Calculated properties

At the DFT-PBEsol level, polar orthorhombic (Pca21) HfO2 with La on 6.25% of the cation sites and compensating vacancies on 1.56% of the O sites ((111) film at +2% biaxial strain, one quasi-random Hf30La2O63 cell) (remark: not checked against measurements) shows a cell length a of 5.302 Å, a b of 5.088 Å and a c of 5.119 Å.
At the DFT-PBEsol level, wurtzite-phase AlN in which 12.5% of the cations are replaced by magnesium and 12.5% by hafnium, with the substituents filling entire cation columns along the polar axis (fully relaxed Al36Mg6Hf6N48 supercell) (remark: not checked against measurements) shows a cell length a of 3.215 Å and a c of 4.993 Å.
At the DFT-PBEsol level, Hf0.5Zr0.5O2:Ca (Pca2₁, 3.12% cation-site substitution, 1.56% of O sites vacant for charge balance) ((001) film, εxx = εyy = +3%, single SQS cell (Zr16Hf15CaO63)) (remark: not checked against measurements) shows a cell length a of 5.402 Å, a b of 5.190 Å and a c of 4.991 Å.
At the DFT-PBEsol level, Ga-doped wurtzite Al0.75Sc0.25N with Ga on 16.7% of cation sites ((0001) film, εxx = εyy = 0%, single SQS cell (Al28Sc12Ga8N48)) (remark: not checked against measurements) shows a cell length a of 3.232 Å and a c of 5.050 Å.
According to DFT-r2SCAN, α-MoSi2 in I4/mmm has a cell length a of 3.2018 Å and a lattice constant c of 7.8181 Å. In the lab, it shows a = 3.202 Å (C11b).
According to DFT-r2SCAN, tetragonal AlCuPt2 in P4/mmm, #123 has a cell length a of 3.965 Å and a lattice constant c of 3.499 Å.
According to DFT-PBEsol, CaF2-type CoSi2 has a cell length a of 5.3124 Å. Experiment gives it a = 5.36 Å (fluorite, 298 K).
According to RPBE, CsCl-type LiPd in Pm-3m, #221 has a cell length a of 3.036 Å. As measured, LiPd (Pm-3m) has a = 2.977 Å (diffraction).
According to DFT-HSE06, Zn and Nb co-doped wurtzite GaN (16.7% and 8.33% of cation sites, respectively) (unstressed, disorder represented by a single Ga36Zn8Nb4N48 quasirandom cell) (remark: not checked against measurements) has a cell length a of 3.225 Å and a c of 5.209 Å.
According to DFT-PBEsol, layered hexagonal (held flat) Al0.67Sc0.33N with Mg on 8.33% of the cation sites and Hf on 8.33% of the cation sites (stress-free, one quasi-random Al24Sc16Hf4Mg4N48 cell) (remark: not checked against measurements) has a cell length a of 3.491 Å and a c of 4.340 Å.
According to DFT-r2SCAN, delta-CW has a cell length a of 2.913 Å and a lattice constant c of 2.836 Å. Measurements on it find a = 2.903, c = 2.833 Å (hexagonal).
At the DFT-r2SCAN level, polar orthorhombic (Pca21) ZrO2 with Ba on 3.12% of the cation sites and compensating vacancies on 1.56% of the O sites ((111) film at -1% biaxial strain, one quasi-random Zr31BaO63 cell) (remark: not checked against measurements) shows a cell length a of 5.283 Å, a b of 5.056 Å and a c of 5.105 Å.